BaLa2O4 in Fd-3m; DFT-PBE; crystallographic density D_x 5.46 g/cm^3; energy above the convex hull of competing phases -8 meV/atom; cohesive energy E_c 6.43 eV/atom
MgAl2S4 in Fd-3m, interstitial H; the study of a defect (r2SCAN, against HSE06's band edges); ΔE_f of the defect at midgap under optimal growth conditions for its formation 1.67 eV
trigonal Li2ZrF6; r2SCAN+rVV10; V/N 10.8 Å^3/atom; vs experimental value: volume 11.12 Å³/atom (diffraction)
Mg3 Sc1 in P4/nmm, tetragonal, H_i defect; DFT-r2SCAN; E_b of one added H atom 1.10 eV; lattice volume expansion due to a single hydrogen interstitial 1.3 Å³; M_tot(host cell + one H atom) − M_tot(host cell) -0.98 μ_B
K2Ag3Ca3Br11 in Cm; r2SCAN+rVV10; net magnetization 0.00 Bohr magnetons per atom
WSe2 with 5% WS2, doped with 10^20.61 cm⁻³ Ta, grown at 1100 °C with anion share 0.8; VASP (PBEsol with hybrid band edges); log10 of the hole concentration in cm⁻³ 20.61; acceptor ionization energy 0.160 eV; chemical-potential supersaturation -0.0380 eV
H in Zr-doped Mo (20 ppm Zr, 120 °C); DFT-PBE; migration energy 0.119 eV; binding energy of the trapping center 0.168 eV
Al1 O6 Sn1 Ta1 in P42nm, tetragonal; r2SCAN+rVV10; crystallographic density D_x 7.23 g/cm^3; energy above the convex hull of competing phases 38 meV/atom; cohesive energy E_c 6.42 eV/atom
aluminum in germanium (001) strained by +3% and exposed to bromine at Δμ = −0.4 eV; our DFT code (LDA); chemical potential Δμ at clearing -0.785 eV; mean surface stress 0.0379 N/m; separation from the nearest phase boundary 0.36 eV; energy change upon segregation ΔE_seg -0.242 eV
KVO3·H2O in Pna21, orthorhombic; DFT-r2SCAN; crystallographic density D_x 2.60 g/cm^3; energy above the convex hull of competing phases 13 meV/atom; cohesive energy E_c 4.66 eV/atom
In1 Sc1 Si1 in Cmcm, orthorhombic; a learned potential, on slabs that it relaxed and DFT didn't; ⟨γ⟩_Wulff (MLIP-relaxed slabs, not DFT-relaxed) 0.98 J/m2; area fraction of the dominant facet family in the Wulff shape (MLIP-relaxed slabs, no DFT relaxation) 38 %; equilibrium crystal shape (ECS) flatness (slabs relaxed by ML potential, not DFT) 1.12; elongation of the equilibrium crystal shape from slabs relaxed with a machine-learned potential rather than DFT 1.13; ECS sphericity from MLFF-relaxed slabs without DFT relaxation 0.94
Ag2 Au3 S5 in C2/m, monoclinic; DFT-HSE06; calculated lowest direct bandgap 1.40 eV; calculated energy gap including spin-orbit interaction 1.16 eV